Computed values

Formula	Space group	Case	Theory	Remark	Volume [Å³/atom]	lab value
MgO2Sn	P4mm	-	LDA	-	16.6	-
pyrite-type O2Si	-	at 8 GPa	non-SCC DFTB (tight binding)	-	6.9	O2Si (P3221) at ambient pressure: volume = 12.55 Å³/atom (diffraction)
2H-AlP	-	at 8 GPa	LDA	-	18.5	-
NbPtSi	F-43m	at 16 GPa	PBE	-	16.7	NbPtSi (Pnma) at ambient pressure: volume = 15.00 Å³/atom (diffraction)
cubic perovskite AlO3Y	-	at 2 GPa	WC	-	9.9	AlO3Y (P63/mmc) at ambient pressure: volume = 12.34 Å³/atom (diffraction)
O5Sr2W	Pnma	-	PBE	-	14.2	-
S4SnV	P-3m1	+1% [1-100] uniaxial strain	PBE+D3(BJ)	-	19.7	-
MoNbO4	Cmmm	-	PBE+U	-	11.6	-
WSe3	P-421m	-	PET-OMAD-S (machine-learned potential)	doubtful: it relaxed to a cell whose proportions differ from the given one's by over 8%	35.0	-
Ti4Nb2C3N3	Pm	+1.6% biaxial strain in the (001) plane	PBEsol	-	10.2	-
MnN	Fm-3m	-	PBE	not the ground state	8.7	-
ordered W0.6Mo0.4	C2/m	-	EAM (force field)	-	15.9	-
Ag2InSn	P-6m2	-	PET-MAD-S 1.6 (machine-learned potential)	-	21.3	-
ordered Sn0.75Ge0.25Te0.75Se0.25	R3m	-	PBEsol	-	29.3	-
NiAg2Zn	P4/mmm	-	PBEsol	-	14.2	-
Br3CsCu	C2221	(010) biaxial strain, ε = -0.5%	PET-OMAD-S (machine-learned potential)	-	29.1	unstrained Br3CsCu (C2221): volume = 30.98 Å³/atom (diffraction)
AlN4Sc2Y	P2/m	-4.5% [010] uniaxial strain	PET-OMAD-S (machine-learned potential)	-	11.1	-
cubic HfO3Sr	-	-	PBE	-	14.4	-
DyFe3Zn2	P6/mmm	-	PBE	-	15.4	-
CMn3Sn	Pm-3m	-	MACE-MPA-0 (machine-learned potential)	-	12.4	-
O3SrZr	Amm2	-	PBE	-	14.6	O3SrZr (Pnma): volume = 13.79 Å³/atom (diffraction)
zinc-blende SZn	-	-	Stillinger-Weber (force field)	-	19.7	volume = 19.09 Å³/atom (diffraction)
InLiOTe	Pmm2	(001) biaxial strain, ε = -1.5%	PBE	-	22.0	-
Co3NiSi8	Cmmm	at 5 GPa	PBEsol	-	12.3	-
HfNbS6Zr	P3m1	(0001) biaxial strain, ε = -1.2%	PBE+D3(BJ)	-	20.1	-
ordered Hf0.75Zr0.25N	C2/m	+3% [010] uniaxial strain	PBEsol	-	11.6	-
Al2As3Ga	Cc	-	PET-OMAD-S (machine-learned potential)	-	22.9	-
hexagonal GeSb4Te7	P-3m1	-	LDA	-	30.3	-
AsClO4Y4	P2/m	+1% [010] uniaxial strain	LDA	-	16.3	-
Cd3GeO4	Cm	-	r2SCAN+rVV10	-	13.6	-
Hf2InKO6	P4/mmm	at 7.5 GPa	PET-MAD-S 1.6 (machine-learned potential)	-	13.0	-
HfN3TaTi	P3m1	-	MACE-MPA-0 (machine-learned potential)	-	10.7	-